First-principles data

## barium indium oxide (Ba₃In₂O₆) (I4/mmm, #139)
HSE06 with spin-orbit coupling where it matters, at 300 K results
n-type DOS effective mass m_d* at the HSE06 level: 0.41 m₀

## CsMoO2F3 (Imma)
r2SCAN+rVV10 results
cell volume per atom: 18 Å³ per atom
experiment: volume 17.89 Å³/atom (diffraction)

## magnesium zinc selenide (Mg₃ZnSe₄) (P4̄3m, #215), face: (1 0 0)
r2SCAN+rVV10 results
surface energy of the most stable (100) termination: 0.64 J/m²

## KGe₃AsP₂ (Pnma, #62)
r2SCAN+rVV10 results
elastic shear modulus: 16 GPa
tensile modulus: 37 GPa

## hafnium zirconium nitride (Hf₄ZrN₅) (I4/m, #87), (001)-oriented surface
RPBE results
remark: on (001), N next to Hf, H to Hf and N
dissociative adsorption barrier of gas-phase NH₃ (RPBE): 0.32 eV
RPBE activation energy for NH₃* dissociation: 0.93 eV
DFT-RPBE transition state energy for dissociative chemisorption of NH₃: 0.32 eV

## Sb₂TeSe₂ (R3m, #160)
the study of doping limits (r2SCAN+rVV10, against HSE06's band edges) results
n-type doping limit (E_CBM − E_F): 0.21 eV
p-type doping limit above the VBM: -0.25 eV

## ZnTe (F-43m), As on Te's site
a hydrogen-like model (on r2SCAN's band mass) results
remark: a hydrogen-like estimate
acceptor energy level E_A measured from the top of the valence band: 0.07 eV
energy separation between the deepest defect level and the nearest band edge: 0.07 eV

## Bi₂O₂Se (I4/mmm, #139), (112)-oriented surface
r2SCAN meta-GGA results
specific surface energy: 0.5 J/m²